Q: What does PBEsol give for TiPt₃Si₄ (Pm) (-2.25% equibiaxial strain in (001))?
A: The volume is 15 Å³/atom.

As measured, YTiO3 (Pnma) has a volume of 11.47 Å³/atom (127 K, diffraction).
Q: What does SevenNet-l3i5 (machine-learned potential) give for YTiO₃ (R3̄c)?
A: The volume is 12 Å³/atom.